First-principles data

* Co1 Cu1 O7 P2 (No. 5), under an applied pressure of 4 GPa: DFT (PBEsol) V/N 10.3 Å^3/atom [expt.: Co1 Cu1 O7 P2 (P1) at ambient pressure: volume 10.79 Å³/atom (293 K, diffraction)]
* Ba1 Co1 La2 O12 Sr1 Te2 (No. 146): DFT (r2SCAN) V/N 13.4 Å^3/atom